Task: estimate the DFT-PBEsol result for tetragonal NiSi [P4/mmm, #123].
Answer: average DOS within approximately ±0.2 eV of the Fermi level 0.413 states/eV per atom

Q: What does rSCAN give for orthorhombic Li2PtP2O7 [Imma, #74] (remark: doubtful: it includes the strain energy of another functional's geometry)?
A: The formation energy is -2.2 eV atom⁻¹.

Q: What does DFT-PBE give for NbTiC2 [P4/mmm] (on the lattice of HfTiC2)?
A: The average nearest-neighbor distance is 2.254 angstrom and the mean distance between the niobium site and the 6 closest atoms is 2.259 angstrom.

Q: What does rigid-ion Morse (force field) give for tetragonal Ba2ZrTiO6 [P4/mmm, #123] ((110) in-plane biaxial strain of -2.4%)?
A: The average volume per atom is 13 Å3/atom.

Q: What does DFT-PBEsol give for orthorhombic InGaSTe [Pmn2_1, #31] (+3% uniaxial deformation along [100])?
A: The distance from tellurium to the furthest atom in its first coordination sphere is 2.712 angstrom and the average lateral strain is -1.177 %.

Q: What does PW91 give for Pb2SSe [R-3m]?
A: The formation energy is -0.6 eV atom⁻¹.

Q: What does DFT (r2SCAN) give for monoclinic Zr3CN2 [C2/m, #12] (at the lattice parameters of Ti3CN2)?
A: The average DOS within approximately ±0.4 eV of the Fermi level is 0.213 states/eV per atom.

Task: estimate the DFT (LDA) result for PbGe [P63mc].
Answer: average volume per atom 29 Å3/atom

Q: What does DFT-PBE give for orthorhombic ZnCdCu2F8 [Cmme, #67]?
A: The net magnetic moment μ is 0.2 μB per atom.

Q: What does DFT-PBE give for orthorhombic Zr3GeO8 [Immm, #71] (-1% uniaxial deformation along [010])?
A: The distance from zirconium to the furthest atom in its first coordination sphere is 2.148 angstrom and the average lateral strain is 0.122 %.

Task: estimate the hybrid DFT (HSE06) result for cubic Rb2Te.
Answer: calculated band gap Eg 2.6 eV
In the lab, Rb2Te (phase not stated) shows a band gap of 3.3 eV.

Q: What does DFT (LDA) give for tetragonal NaCuVN2 [P-4m2, #115]?
A: The net magnetic moment μ is 0.1 μB per atom.

Task: estimate the PET-OMat-S (machine-learned potential) result for orthorhombic PtSi (+1% uniaxial deformation along [001]).
Answer: average volume per atom 15 Å3/atom
Experimentally, unstrained PtSi (Pnma) has a volume of 14.79 Å³/atom (diffraction).

Q: What does DFT-PBEsol give for orthorhombic RbLaAl2Ge2 [Pmm2, #25]?
A: The average DOS within approximately ±0.2 eV of the Fermi level is 0.465 states/eV per atom.

Q: What does DFT (r2SCAN) give for tetragonal Cu3Au5 [I4/mmm, #139] (-2.4% uniaxial deformation along [110])?
A: The average volume per atom is 16 Å3/atom.

Task: estimate the DFT-PBE result for β-Ti.
Answer: average DOS within approximately ±0.2 eV of the Fermi level 2.314 states/eV per atom and average Fermi velocity 2.961 10⁵ m/s